Calculated properties

With r²SCAN, we obtain for interstitial F in Ca2SnO4 (Pbam) (remark: may include the filling of a band) an E_bind (single F interstitial) of 1.22 eV.

With HSE06, we obtain for Bi2O2S (bismuth oxysulphide) (Pnnm, no. 58) a calculated smallest direct gap of 2.10 eV, a bandgap calculated with spin–orbit coupling (SOC) of 1.28 eV, a density of 8.95 g/cc and a decomposition energy (negative if stable) of 0 meV per atom.

With the study of adsorption in HSE06 (starting from r2SCAN+rVV10's structures), we obtain for the kesterite Ag2ZnSnTe4(100) surface an O adsorption energy (HSE06) of 1.46 eV, a S adsorption energy (HSE06) of -0.33 eV and a HSE06 adsorption energy of O relative to that of S of 1.79 eV.

Calculations on the (101) surface of L10 FeNi (P4/mmm) with RPBE yield a N adsorption energy (RPBE) of -0.17 eV.

Calculations on the Ta3Ga2N(210) surface (P4_132, no. 213) with PBEsol yield a WF of 4.2 eV.

With r2SCAN+rVV10, we obtain for a neutral Bi monovacancy (VBi) in BiInSe3 (Pnma, no. 62) a change in net magnetic moment per vacancy of 1 μB.

Experiment gives TbTe3 (Cmcm) a formation enthalpy of -386.7 kJ/mol (powder, 298 K, EMF of concentration cells). Calculations on TbTe3 (terbium tritelluride) (Cmcm, no. 63) with rev-vdW-DF2 yield a formation energy per atom of -1.0 eV atom⁻¹.

Calculations on the MgCu2Ga3(110) surface (P4mm, no. 99) with r²SCAN yield a WF of 4.0 eV.